Calculated properties

- orthorhombic Ir<sub>2</sub>Ga<sub>2</sub>Sn intermetallic (space group No. 60), (111) face: r²SCAN surface energy 1.43 J m⁻²
- orthorhombic lithium iron nitride (space group No. 72): r²SCAN site magnetic moment (max.) 2.97 Bohr magnetons, magnetisation μ<sub>0M</sub> 0.00 T, energy of the lowest non-ferromagnetic order relative to the ferromagnetic state -741 meV per magnetic atom
- GaTe (space group R-3m): r²SCAN+rVV10 bulk modulus B 26 GPa; vs experiment: GaTe (C2/m): bulk modulus = 36.1 GPa (high-pressure diffraction)
- Zr2ZnC (space group P63/mmc), (10-10) surface: r²SCAN work function φ 3.25 eV
- trigonal Ti<sub>2</sub>Ir<sub>3</sub>Al intermetallic (space group No. 164), (10-10) face: r²SCAN surface energy 1.71 J m⁻²
- NaCrTiO4 (space group Pnma): r²SCAN energy of the lowest non-ferromagnetic order relative to the ferromagnetic state -8 meV per magnetic atom
- tetragonal Al<sub>5</sub>Ge<sub>2</sub>Ir<sub>8</sub>K<sub>2</sub>Mg (space group No. 139): r²SCAN+rVV10 enthalpy of formation -0.68 eV/atom
- orthorhombic cesium silver vanadium sulfide Cs<sub>2</sub>AgVS<sub>4</sub> (space group No. 70), P dopant on a S site (P<sub>S</sub>): r²SCAN, against HSE06's band edges dopant acceptor ionization energy E<sub>A</sub> − E<sub>V</sub> 1.57 eV, ionization energy of the deepest defect level, measured from the nearer band edge 0.84 eV
- orthorhombic ordered Hf<sub>0.5</sub>Zr<sub>0.5</sub>Ni (space group No. 38): r²SCAN rms electron velocity at the Fermi level 4.20 10⁵ m/s, plasma frequency along the a axis 3.38 eV, intraband plasma frequency for b-axis polarisation 4.19 eV, c-axis plasma frequency 3.55 eV
- cubic AlF<sub>6</sub>InKNa (space group No. 216): r²SCAN+rVV10 volume per atom 13.5 Å³ per atom
- monoclinic BCuGa<sub>2</sub>N<sub>8</sub>Si<sub>3</sub>Zn (space group No. 7): DD-RSH-CAM with spin-orbit coupling calculated VBM–CBM gap 4.49 eV
- Os3AsP5 (space group Pmn21), (100) surface: r²SCAN+rVV10 surface energy 2.26 J m⁻²
- tetragonal Mn<sub>3</sub>Ir<sub>3</sub>Pd<sub>2</sub> intermetallic (space group No. 99): r²SCAN enthalpy of formation -0.36 eV/atom
- hexagonal titanium zinc oxide Ti<sub>2</sub>ZnO (space group No. 194): r²SCAN enthalpy of formation -1.42 eV/atom
- orthorhombic Be<sub>4</sub>MgS<sub>3</sub>Se<sub>2</sub> (space group No. 44): r²SCAN+rVV10, without spin-orbit coupling, at 300 K electron density-of-states effective mass 0.79 mₑ, density of states effective mass of holes m<sub>dh</sub> 1.48 mₑ
- orthorhombic niobium molybdenum oxide Nb<sub>2</sub>Mo<sub>2</sub>O<sub>11</sub> (space group No. 44): r²SCAN+rVV10 crystal density 4.70 g/cm^3, signed distance to the hull of all other phases (positive above) 32 meV/atom, crystal binding energy relative to isolated atoms 6.24 eV/atom
- tetragonal chromium titanium nitride CrTi<sub>2</sub>N<sub>3</sub> (space group No. 139): r²SCAN volume per atom 9.3 Å³ per atom
- orthorhombic tungsten phosphide WP<sub>3</sub> (space group No. 62): r²SCAN enthalpy of formation -0.24 eV/atom
- tetragonal Hf<sub>3</sub>Co<sub>34</sub>Ga<sub>33</sub> intermetallic (space group No. 83): r²SCAN (remark: the magnetic order is undecided) site magnetic moment (max.) 0.94 Bohr magnetons, magnetisation μ<sub>0M</sub> 0.00 T, abs((N_↑ − N_↓)/(N_↑ + N_↓)) at E<sub>F</sub> 0.00 %, energy of the lowest non-ferromagnetic order relative to the ferromagnetic state -23 meV per magnetic atom
- CaHf2SnS6 (space group C2/m), (001) surface, another cut: r²SCAN+rVV10 (remark: may be polar) surface energy 0.50 J m⁻²
- triclinic lanthanum bismuth magnesium oxide LaBiMg<sub>6</sub>O<sub>9</sub> (space group No. 2): r²SCAN magnetization M 0.00 μB per atom
- orthorhombic Ba<sub>3</sub>GeO (space group No. 74): r²SCAN+rVV10 enthalpy of formation -1.56 eV/atom
- MgZn3BeSe5 (space group P3m1): r²SCAN magnetization M 0.00 μB per atom
- hexagonal chromium boride Cr<sub>3</sub>B<sub>5</sub> (space group No. 189): r²SCAN crystal density 5.67 g/cm^3, signed distance to the hull of all other phases (positive above) 81 meV/atom, crystal binding energy relative to isolated atoms 5.46 eV/atom, density of states at the Fermi level 0.37 per eV per atom
- trigonal iron aluminum nitride FeAlN<sub>2</sub> (space group No. 156), neutral Al monovacancy (VAl), Al-rich: r²SCAN defect formation energy 7.96 eV
- tetragonal CsKLi<sub>12</sub>Na<sub>2</sub>O<sub>16</sub>Si<sub>4</sub> (space group No. 87), (130) face: r²SCAN surface energy 0.80 J m⁻²
- LiBa4BiTe3 (space group Pbcm): r²SCAN+rVV10 magnetization M 0.00 μB per atom
- monoclinic hafnium titanium nitride HfTi<sub>2</sub>N<sub>3</sub> (space group No. 12): r²SCAN crystal density 8.53 g/cm^3, signed distance to the hull of all other phases (positive above) 33 meV/atom, crystal binding energy relative to isolated atoms 6.92 eV/atom, density of states at the Fermi level 0.40 per eV per atom
- Zr2Cu2GeSi (space group Cmcm): r²SCAN volume per atom 16.0 Å³ per atom
- tetragonal Cd<sub>7</sub>Mg<sub>8</sub>P<sub>32</sub>PdSi<sub>16</sub> (space group No. 81): r²SCANh volume per atom 20.8 Å³ per atom
- Nb3PbC2S2 (space group R-3m): r²SCAN magnetization M 0.00 μB per atom
- triclinic NiSb<sub>23</sub>O<sub>33</sub>(OH)<sub>3</sub>·H<sub>2</sub>O (space group No. 1): HSE calculated minimum direct band gap 3.11 eV, bandgap calculated with spin–orbit coupling (SOC) 3.02 eV